Calculated properties

When TaNbSi in P3m1, #156 is calculated with PBE, the computed band gap is 0.00 eV.
When NaP2BiSe6 in P21, #4 (-1% biaxial strain in the (001) plane) is calculated with revPBE+D3(BJ) (remark: doubtful: the k-points may have missed a band edge, or a crossing of bands), the average electron effective mass is 1.32 mₑ.
We ran PBE on SrNi2Bi2 in P21/m, #11 and found that its magnetization M is 0.00 μB per atom.
When MnAl in Pm-3m is calculated with RPBE, the magnetization M is 0.94 μB per atom.
We ran PBE on Er4Ni7Ge6 in Im-3m, #229 and found that its cell parameter a is 8.143 Å.
We ran LDA on ReSSe in R3m, #160 (on the lattice of HfSSe) and found that its near-Fermi-level density of states (DOS, window half-width ≈ 0.2 eV) is 0.561 states/eV per atom and its ⟨v_F⟩ is 3.362 10⁵ m/s.
We ran PBEsol on ZrMoP in P-62m, #189 and found that its computed band gap is 0.00 eV.
We ran MACE-MPA-0 (machine-learned potential) on ordered CoGe0.25Si0.75 in R3, #146 and found that its E_f is -0.50 eV/atom.
We ran LDA (VWN) on NbCu in P-6m2, #187 and found that its near-Fermi-level density of states (DOS, window half-width ≈ 0.2 eV) is 0.788 states/eV per atom and its ⟨v_F⟩ is 5.115 10⁵ m/s.
When Y3In2N5 in R-3m is calculated with r2SCAN, the average electron effective mass is 0.52 mₑ.
We ran PBE+D3(BJ) on SnSeS in P1, #1 (-0.5% biaxial strain in the (001) plane) and found that its hole eff. mass (directional harmonic avg.) is 0.640 mₑ, its energy difference ΔE with respect to the unstrained lattice is 0.490 meV/atom and its mean in-plane stress σ_∥ (positive = tensile) is -0.647 GPa.
We ran PBEsol on Ba2BiTaO6 in R-3, #148 (+2% biaxial strain in the (0001) plane) and found that its average electron effective mass is 0.49 mₑ.
When Zr5C2N3 in R-3m, #166 (+3% biaxial strain in the (0001) plane) is calculated with PBEsol, the near-Fermi-level density of states (DOS, window half-width ≈ 0.2 eV) is 0.258 states/eV per atom, the energy difference ΔE with respect to the unstrained lattice is 33.67 meV/atom and the mean in-plane stress σ_∥ (positive = tensile) is 14.20 GPa.
When ordered Hf0.25Ti0.75Se2 in Cm, #8 is calculated with SevenNet-l3i5 (machine-learned potential), the E_f is -1.01 eV/atom.
We ran PBE on CdCo2O3 in P3m1 (remark: not the ground state) and found that its highest spin moment of any atom is 2.516 Bohr magnetons.
When Bi6TeSe5 in P3m1, #156 (-1% biaxial strain in the (0001) plane) is calculated with GFN1-xTB (tight binding), the energy difference ΔE with respect to the unstrained lattice is 1.176 meV/atom and the mean in-plane stress σ_∥ (positive = tensile) is -0.691 GPa.
When TiYSc2O6 in R32, #155 is calculated with SCAN (remark: doubtful: it includes the strain energy of another functional's geometry), the E_f is -3.53 eV/atom.
When L21 TiNi2In (+1.5% biaxial strain in the (001) plane) is calculated with PBEsol, the near-Fermi-level density of states (DOS, window half-width ≈ 0.2 eV) is 0.872 states/eV per atom, the ⟨v_F⟩ is 2.730 10⁵ m/s, the energy difference ΔE with respect to the unstrained lattice is 2.839 meV/atom and the mean in-plane stress σ_∥ (positive = tensile) is 2.229 GPa.
When LiBaGaF6 in P-31c, #163 is calculated with PBE, the cell parameter a is 5.326 Å, the lattice constant c is 11.18 Å, the density ρ is 3.965 g/cm3 and the mean nearest-neighbour distance is 2.026 Å.
We ran PBEsol on Sr2CdTeO6 in C2/m, #12 and found that its ⟨d_NN⟩ (Cd site, 6-fold coordination) is 2.263 Å.
We ran revPBE+D3 on β-bismuth monoiodide (+4.5% biaxial strain in the (001) plane) and found that its computed band gap is 0.44 eV. When BiI (C2/m) is measured, the band gap is 0.12 eV (at 316 K, by angle-resolved photoemission, on a single crystal).
We ran WC on wurtzite zinc sulfide (remark: doubtful: it includes the strain energy of another functional's geometry) and found that its E_f is -0.82 eV/atom. Experimentally, ZnS (phase not stated) has a formation enthalpy of -1.065 eV/atom (298 K).
We ran MACE-MPA-0 (machine-learned potential) on ordered CuIn0.5Ga0.5O2 in C2/m, #12 (at 5 GPa) (remark: without LO-TO splitting) and found that its highest-frequency Γ mode without LO–TO splitting is 642 cm^-1.
We ran PBE on CrZn2Te3 in Imm2, #44 and found that its magnetization M is 0.67 μB per atom.